In experiments on UO3 (P-3m1), the band gap is 2.26 eV (film, UV-vis spectroscopy).
Task: estimate the PBEsol result for the (10-10) surface of α-UO3 (space group P-3m1) (13.0 Å film).
Answer: calculated band gap 1.78 eV

Q: What does PBEsol give for a (100)-oriented film of Au3Pd8 (roughly 8 Å in thickness, a {510} face of the cubic parent, outermost palladium substituted with silver)?
A: The calculated band gap is 0.00 eV.

Q: What does HSE12s give for a (110) slab of AlIn2P3 (space group #36) (11.9 Å thick layer)?
A: The calculated band gap is 2.33 eV.

Task: estimate the LDA result for a (10-10) slab of CdCaCs2I6 (space group #164) (21.4 Å thick layer).
Answer: calculated band gap 2.30 eV

Task: estimate the optB86b-vdW result for Mg3Ge2 (space group #96).
Answer: calculated band gap 0.00 eV

Q: What does HSE06 give for the (100) surface of RhAsTe (space group Pca21) (9.2 Å film)?
A: The calculated band gap is 0.42 eV.

Q: What does MGGAC give for a (110)-oriented film of VTi3 (roughly 11 angstroms thick)?
A: The calculated band gap is 0.00 eV.

Task: estimate the GW (G₀W₀@r2SCAN) result for Sr6Se2Te3S (space group #8).
Answer: calculated band gap 3.02 eV